Calculated properties

When monoclinic copper germanium sulfide (space group No. 9) is calculated with vdW-DF2, the cell volume per atom is 20.9 Å³ per atom.

We ran PBE on Sr4V2O4(Se2O5)(SeO3)4 (space group No. 43) and found that its formation energy is -1.78 eV/atom.

Measurements on CoSb3 (Im-3) find a shear modulus of 57 GPa (skutterudite, 298 K, 95% dense), a Young's modulus of 136 GPa (skutterudite, 298 K, 99% dense) and a Poisson's ratio of 0.23 (skutterudite, 298 K, 99% dense). We ran RPBE on cobalt triantimonide skutterudite and found that its effective isotropic shear modulus μ is 55.2 GPa, its isotropic Young's modulus is 134 GPa, its aggregate Poisson's ratio is 0.215, its single-crystal elastic constant C11 is 170 GPa, its single-crystal elastic constant C12 is 32.6 GPa and its single-crystal elastic constant C13 is 32.6 GPa.

When Ga2S3 (Cc) is measured, the volume is 21.34 Å³/atom (294 K, diffraction). When monoclinic gallium(III) sulfide is calculated with r2SCAN+rVV10, the cell volume per atom is 21.4 Å³ per atom.

As measured, Co3O4 (Fd-3m) has a shear modulus of 83.7 GPa (polycrystal, 295 K, resonant ultrasound spectroscopy), a Young's modulus of 219 GPa (polycrystal, 295 K, resonant ultrasound spectroscopy) and a Poisson's ratio of 0.308 (polycrystal, 295 K, resonant ultrasound spectroscopy). When tricobalt tetroxide (space group No. 227) is calculated with B3LYP, the effective isotropic shear modulus μ is 98.7 GPa, the isotropic Young's modulus is 257 GPa, the aggregate Poisson's ratio is 0.302, the single-crystal elastic constant C11 is 314 GPa, the single-crystal elastic constant C12 is 168 GPa and the single-crystal elastic constant C13 is 168 GPa.

We ran optB86b-vdW on BaLa2In2Se7 (space group No. 55) and found that its cell volume per atom is 27.4 Å³ per atom.

In experiments on NbCr2 (Fd-3m), the volume is 14.13 Å³/atom (diffraction). When C15 NbCr2 is calculated with r2SCAN+rVV10, the cell volume per atom is 13.7 Å³ per atom.

When CsInCl3 (space group No. 87) is calculated with PBE (remark: it relaxed far from the starting structure), the formation energy is -1.51 eV/atom.